Zn2MgO3 [P3m1], at 16 GPa by WC => calculated E_g^dir 1.395 eV; vs experiment: Zn2MgO3 (alloy, P63mc): band gap = 3.99 eV (film, optical transmission)